First-principles data

At the DFT (r2SCAN) level, niobium dioxyfluoride (NbO₂F) (Pmma) (remark: without LO-TO splitting) shows a highest phonon wavenumber at q = 0 (without LO–TO splitting) of 939 cm^-1. According to r2SCAN+rVV10, chalcopyrite zinc germanium phosphide (remark: without LO-TO splitting) has a highest phonon wavenumber at q = 0 (without LO–TO splitting) of 398 cm^-1. In experiments on it, the highest zone-centre phonon is 399 cm⁻¹ (optical phonon spectroscopy). According to DFT (r2SCAN), BiMg₂O₂(PO₄) (Pnma) (remark: without LO-TO splitting) has a highest phonon wavenumber at q = 0 (without LO–TO splitting) of 1148 cm^-1. At the r2SCAN+rVV10 level, bismuth selenide (Bi₂Se₃) (C2/m) (remark: without LO-TO splitting) shows a highest phonon wavenumber at q = 0 (without LO–TO splitting) of 170 cm^-1. In experiments on Bi2Se3 (R-3m), the highest zone-centre phonon is 178 cm⁻¹ (at 4 K, by Raman scattering, on a single crystal). At the DFT (r2SCAN) level, Li₂CaTiO₄ (I-42m) (remark: without LO-TO splitting) shows a highest phonon wavenumber at q = 0 (without LO–TO splitting) of 719 cm^-1. According to r2SCAN+rVV10, Rb₂Te₉ (C2) (remark: without LO-TO splitting) has a highest phonon wavenumber at q = 0 (without LO–TO splitting) of 155 cm^-1. According to r2SCAN+rVV10, LiGeBr₃ (Pnma) (remark: without LO-TO splitting) has a highest phonon wavenumber at q = 0 (without LO–TO splitting) of 261 cm^-1. At the r2SCAN+rVV10 level, kalsilite (KAlSiO4) (P63) (remark: without LO-TO splitting) shows a highest phonon wavenumber at q = 0 (without LO–TO splitting) of 1125 cm^-1. At the DFT (r2SCAN) level, α-calcium pentafluoroaluminate (remark: without LO-TO splitting) shows a highest phonon wavenumber at q = 0 (without LO–TO splitting) of 699 cm^-1. At the r2SCAN+rVV10 level, senarmontite (antimony trioxide) (remark: without LO-TO splitting) shows a highest phonon wavenumber at q = 0 (without LO–TO splitting) of 720 cm^-1. As measured, Sb2O3 (Pccn) has a highest zone-centre phonon of 683 cm⁻¹ (by Raman scattering). At the DFT (r2SCAN) level, aluminum vanadate (AlVO₄) (P3₁21) (remark: without LO-TO splitting) shows a highest phonon wavenumber at q = 0 (without LO–TO splitting) of 1041 cm^-1. According to r2SCAN+rVV10, NaPbLaCl6 (P3) (remark: without LO-TO splitting) has a highest phonon wavenumber at q = 0 (without LO–TO splitting) of 241 cm^-1. At the r2SCAN+rVV10 level, CsAuSe₃ (C2/c) (remark: without LO-TO splitting) shows a highest phonon wavenumber at q = 0 (without LO–TO splitting) of 238 cm^-1. When it is measured, the highest zone-centre phonon is 243 cm⁻¹ (powder, far-IR absorption). According to r2SCAN+rVV10, ordered TlBr₀.₇₅Cl₀.₂₅ (P4/mmm) (remark: without LO-TO splitting) has a highest phonon wavenumber at q = 0 (without LO–TO splitting) of 154 cm^-1. At the r2SCAN+rVV10 level, 2H-LiNbS₂ (remark: without LO-TO splitting) shows a highest phonon wavenumber at q = 0 (without LO–TO splitting) of 468 cm^-1. At the r2SCAN+rVV10 level, LuAgCdSe3 (Imm2) (remark: without LO-TO splitting) shows a highest phonon wavenumber at q = 0 (without LO–TO splitting) of 183 cm^-1.